DFT results

r²SCAN+rVV10 run on PtBr3 (space group R-3) finished: cell volume per atom = 26.9 Å^3/atom [measured: volume = 27.06 Å³/atom (diffraction)]
r²SCAN+SOC run on CdGaAsS (space group No. 160) finished: valence-band spin-splitting energy = 0.00 meV, spin-splitting energy ΔE (CB) = 0.00 meV
r2SCAN run on ScPuSe2 (space group No. 166) finished: reflectivity at 450 nm = 17 %, reflectivity at 550 nm = 47 %, reflectivity at 633 nm = 57 %, reflectivity at 650 nm = 58 %
r²SCAN+SOC run on K3PaSe8 (space group No. 121) finished: valence-band spin-splitting energy = 0.00 meV, spin-splitting energy ΔE (CB) = 29 meV, spin-splitting coefficient α for conduction electrons = 0.16 eV Å